tetragonal BaTiO3 [P4mm]; PBE; volume 13.6 Å³/atom; vs expt.: volume 12.85 Å³/atom (diffraction)
tetragonal Li2BaGa2 [I4/mmm]; PET-OMat-S (machine-learned potential); volume 24.4 Å³/atom
CuPt-ordered In0.5Al0.5P [R3m]; r2SCAN; volume 23.0 Å³/atom
monoclinic HfPt2Se5Te [Cm]; r2SCAN+D3(BJ); volume 23.7 Å³/atom
β-disodium disulfide [P63/mmc]; SevenNet-l3i5 (machine-learned potential); volume 22.7 Å³/atom; vs expt.: NaS (R-3m): volume 26.23 Å³/atom (diffraction)
hexagonal ordered ZnS0.5Se0.5 [P63mc]; PBE; volume 21.9 Å³/atom
indium monoantimonide-I; PBEsol; volume 34.3 Å³/atom; vs expt.: volume 34.12 Å³/atom (diffraction)
rhombohedral lithium bismuthate [R-3]; rSCAN; volume 12.4 Å³/atom
rhombohedral Ge5Si2C3 [R3m]; PBE; volume 15.5 Å³/atom
ZrN [P63/mmc]; PBE; volume 12.5 Å³/atom; vs expt.: ZrN (Fm-3m): volume 11.99 Å³/atom (diffraction)
3R-molybdenum(IV) telluride; r2SCAN+rVV10; volume 25.8 Å³/atom; vs expt.: MoTe2 (P63/mmc): volume 24.96 Å³/atom (diffraction)
SnBiSbTe4 [R3m]; rev-vdW-DF2; volume 33.4 Å³/atom
orthorhombic AuCu2Al [Pmmm]; MACE-MPA-0 (machine-learned potential); volume 14.1 Å³/atom
orthorhombic ordered PbGe0.5Si0.5O4 [Pmmm]; PBEsol; volume 11.5 Å³/atom
orthorhombic CoCuSi2 [Pmn21]; PBEsol; volume 12.1 Å³/atom
rhombohedral BiAlO3 [R3c]; MACE-MPA-0 (machine-learned potential); volume 11.6 Å³/atom
rhombohedral magnesium metastannate [R32]; r2SCAN+D3(BJ); volume 11.1 Å³/atom
B20 PtAl [P213]; PBEsol; volume 14.4 Å³/atom
trigonal ordered InP0.5As0.5 [P3m1]; r2SCAN; volume 27.1 Å³/atom
tetragonal lithium metagallate [P4/mmm]; PBEsol; volume 8.4 Å³/atom; vs expt.: LiGaO2 (Pna21): volume 10.75 Å³/atom (diffraction)
rhombohedral RuCoAl4 [R-3m]; PET-OMat-S (machine-learned potential); volume 16.0 Å³/atom
tetragonal ordered Hf0.5Zr0.25Ti0.25O2 [I-4]; LDA; volume 10.5 Å³/atom
monoclinic HfTiCo3GeSi3 [Pm]; PBE; volume 13.7 Å³/atom
ilmenite-type LiTaO3 [R-3]; PBEsol; volume 11.1 Å³/atom; vs expt.: LiTaO3 (R3c): volume 10.57 Å³/atom (293 K, diffraction)
antiperovskite Y3TlC [Pm-3m]; PBEsol; volume 22.9 Å³/atom
orthorhombic CuTiGe [Cmcm]; PBE; volume 14.8 Å³/atom
perovskite potassium trifluoromagnesate [Pm-3m]; LDA; volume 12.2 Å³/atom; vs expt.: volume 12.67 Å³/atom (diffraction)
rhombohedral Ag2In [R3m]; LDA; volume 18.0 Å³/atom
orthorhombic Pb4Hf2Sb2O13 [Imm2]; SevenNet-l3i5 (machine-learned potential); volume 14.8 Å³/atom
diamond cubic elemental silicon; MEAM (force field); volume 20.0 Å³/atom; vs expt.: volume 20.02 Å³/atom (300 K, diffraction)
rhombohedral V3Cr3Si2 [R32]; SevenNet-0 (machine-learned potential); volume 12.2 Å³/atom
tetragonal Nb3Ga2 [P4/mbm]; PBE; volume 17.0 Å³/atom; vs expt.: volume 16.77 Å³/atom (diffraction)